cubic CsInF<sub>3</sub> (Fm-3m, no. 225)
functional: r2SCAN+rVV10
volume: 20 Å³ per atom

CsNa2Bi (Pmmn)
functional: r2SCAN+rVV10
volume: 40 Å³ per atom

rhombohedral LuYBi<sub>2</sub> (R-3m, no. 166)
functional: DFT-r2SCAN
volume: 31 Å³ per atom

CsPb2Br5 (Cmmm)
functional: r2SCAN+rVV10
volume: 38 Å³ per atom

rhombohedral AgBiTe<sub>2</sub> (R3m, no. 160)
functional: r2SCAN+rVV10
volume: 31 Å³ per atom
observed: AgBiTe2 (P-3m1): volume = 29.89 Å³/atom (diffraction)

AsTeCl (P63mc)
functional: HSE06+D3
volume: 25 Å³ per atom

L12 Fe<sub>3</sub>Ni (Pm-3m, no. 221)
functional: DFT-r2SCAN
volume: 12 Å³ per atom

tetragonal LuOCl (P4/nmm, no. 129)
functional: DFT-HSE06
volume: 19 Å³ per atom

Ta3O7F (Cmmm)
functional: DFT-r2SCAN
volume: 12 Å³ per atom

tetragonal CsMg<sub>4</sub>Sb<sub>3</sub> (P4/mmm, no. 123)
functional: DFT-PBE
volume: 33 Å³ per atom

cubic Li<sub>2</sub>PdGe (F-43m, no. 216)
functional: DFT-r2SCAN
volume: 14 Å³ per atom

tetragonal EuSnP (P4/nmm, no. 129)
functional: DFT-r2SCAN
volume: 27 Å³ per atom
observed: volume = 26.73 Å³/atom (diffraction)

tetragonal Sr<sub>2</sub>PtH<sub>2</sub> (I4/mmm, no. 139)
functional: r2SCAN+rVV10
volume: 19 Å³ per atom

LuThPt2 (Pmn21)
functional: DFT-r2SCAN
volume: 23 Å³ per atom

CoMo(OH)6 (P21)
functional: r2SCAN+U+rVV10
volume: 8 Å³ per atom

VO (C2/m)
functional: DFT-HSE06
volume: 10 Å³ per atom
observed: VO (Fm-3m): volume = 8.74 Å³/atom (diffraction)

Al1 As2 Fe1 O8 (Pmmm, no. 47)
functional: r2SCAN+U
volume: 9 Å³ per atom

rhombohedral ZnMn<sub>4</sub>S<sub>5</sub> (R3m, no. 160)
functional: r2SCAN+rVV10
volume: 21 Å³ per atom

monoclinic IrAu<sub>4</sub>Zn<sub>5</sub> (P2/m, no. 10)
functional: DFT-r2SCAN
volume: 15 Å³ per atom

tetragonal Li<sub>5</sub>Mn<sub>2</sub>P<sub>4</sub> (I-4, no. 82)
functional: DFT-r2SCAN
volume: 17 Å³ per atom

hexagonal SrAlSi (P6<sub>3</sub>/mmc, no. 194)
functional: DFT-r2SCAN
volume: 25 Å³ per atom

hexagonal RbAgSe (P6<sub>3</sub>/mmc, no. 194)
functional: r2SCAN+rVV10
volume: 29 Å³ per atom

inverse perovskite Sc<sub>3</sub>InN
functional: DFT-r2SCAN
volume: 18 Å³ per atom
observed: volume = 17.60 Å³/atom (diffraction)

La2CrVO6 (P21/c)
functional: DFT-r2SCAN
volume: 12 Å³ per atom

CrI2 (R-3)
functional: r2SCAN+rVV10
volume: 32 Å³ per atom
observed: CrI2 (Cmc21): volume = 33.43 Å³/atom (diffraction)

orthorhombic Cd(OH)<sub>2</sub> (Pmn2<sub>1</sub>, no. 31)
functional: r2SCAN+D3
volume: 10 Å³ per atom
observed: Cd(OH)2 (Cm): volume = 9.85 Å³/atom (diffraction)

orthorhombic LiYSiO<sub>4</sub> (Cmcm, no. 63)
functional: DFT-r2SCAN
volume: 12 Å³ per atom

tetragonal Co<sub>5</sub>Pt (P4/mmm, no. 123)
functional: DFT-r2SCAN
volume: 12 Å³ per atom

monoclinic Mn<sub>5</sub>CrO<sub>8</sub> (C2/m, no. 12)
functional: r2SCAN+U
volume: 11 Å³ per atom

trigonal Ta<sub>2</sub>Re<sub>2</sub>Si (P-3m1, no. 164)
functional: DFT-r2SCAN
volume: 17 Å³ per atom

orthorhombic NaNb<sub>2</sub>O<sub>4</sub> (Pnnm, no. 58)
functional: DFT-PBE
volume: 13 Å³ per atom

tetragonal La<sub>5</sub>SbSe<sub>4</sub> (I4/mmm, no. 139)
functional: r2SCAN+rVV10
volume: 30 Å³ per atom